Calculated properties

Crystal; Space group; Case; measured; Theory; Remark; Result
AlAg; R-3m; (10-11) surface, slab thickness = 7.7 Å; -; PBE+D3; doubtful: it includes the strain energy of another functional's geometry; surface energy 1.3 J/m2
CuO; P42/mmc; (101) surface, slab thickness = 10.3 Å; -; PW91; -; surface energy 0.8 J/m2
Ga5P3As2; Cm; neutral Ga vacancy (site 1 of 5), 30-site supercell; -; PBEsol; -; "mean outward shift of the defect site's first shell of neighbours -0.314 Å; largest shift of a host atom 0.325 Å"
TaNbN2; P-6m2; -; -; PBE; -; lowest optical phonon at the zone centre (negative if imaginary) 175.5 cm⁻¹
dolomite-type BaB2TiO6; R-3; Zr substituting for Ti, 1 in 4; -; r²SCAN; -; "lattice constant a 5.078 Å; lattice constant c 16.55 Å; mean distance from the doped site to its 6 nearest neighbours 2.071 Å; change in volume per atom 2.227 %"
Zn2CdMgS4; P3m1; (11-20) surface, slab thickness = 3.9 Å; -; PBEsol; -; "mean distance to the nearest neighbour 2.282 Å; distance between the film's outermost nuclei 2.494 Å; shortest distance between two atoms 2.238 Å"
Al3InPAs3; Cm; -; -; PBEsol; -; "theoretical widest gap near the Fermi level 1.312 eV; theoretical gap between filled and empty levels 1.312 eV"
InGaN2; Pmn21; -; -; PBEsol; -; "lattice constant a 3.343 Å; lattice constant b 5.880 Å; lattice constant c 5.409 Å; density 6.640 g/cm³; mean distance to the nearest neighbour 1.989 Å; mean distance from In to its 4 nearest neighbours 2.138 Å"
AuNi2Ir; Pmmm; (110) surface, slab thickness = 6.5 Å; -; PBE; -; work function 5.2 eV
VNa3O4; I-42m; (100) surface, slab thickness = 10.0 Å; -; PBE; doubtful: it includes the strain energy of another functional's geometry; surface energy 0.7 J/m2
NiPtGeSi; Pm; -; -; PET-OMat-S (machine-learned potential); -; formation energy -0.5 eV/atom
MoRuSi; F-43m; (110) surface, 10.2 Å film; -; PBEsol; -; work function 4.5 eV
InScYN3; Imm2; -; -; PBE0; -; theoretical smallest direct gap 3.412 eV
ScB7N8; Cm; neutral N vacancy (site 7 of 8), 48-site supercell; -; PBE; -; largest spin moment on one atom 0.286 μB
CdGeBrCl5; -; 2D slab; -; PBEsol; doubtful; ionization energy 7.4 eV
β-cristobalite SiO2; I-42d; (110) surface, 10.6 Å film; bulk SiO2 (quartz, P3121): band gap = 9.0 eV (approximate); PBE0@PBE; -; theoretical band gap 6.5 eV
Cu; -; (110) film, about 11 Å thick, with Sb for the outermost Cu; -; r²SCAN; -; work function 4.1 eV
Al3Ga2PSb4; R3m; (11-20) surface, slab thickness = 8.5 Å; -; r²SCAN; -; theoretical smallest direct gap 1.411 eV
ZrHf3S5Se3; Pm; Cl-on-S substitution (site 3 of 5), substitution level 1/10; -; PBE; doubtful: it includes the strain energy of another functional's geometry; substitution energy -0.1 eV
ferroelectric LiNbO3; R3c; (11-20) surface, 5.2 Å film; -; PBE; -; "mean distance to the nearest neighbour 1.880 Å; distance between the film's outermost nuclei 4.437 Å; shortest distance between two atoms 1.777 Å"
ZnCdSiS4; Imma; -; -; PET-MAD-S 1.6+D3(BJ) (machine-learned potential); -; elastic Debye temperature 317.2 K
fcc Ir; Fm-3m; -; volume = 14.15 Å³/atom (diffraction); LDA; -; volume 14 Å³/atom
galena (PbS); Fm-3m; (001) surface, slab thickness = 5.9 Å; PbS (Fm-3m): electron affinity = 4.6 eV (300 K); PBE; -; electron affinity 2.7 eV
HfWTi2O8; Cmm2; neutral O vacancy (site 3 of 4), 24-atom cell; -; PBEsol; -; "density of states within about 0.4 eV of the Fermi level 0.336 states/eV per atom; net spin moment of the cell 0.001 μB; largest spin moment on one atom 0.000 μB"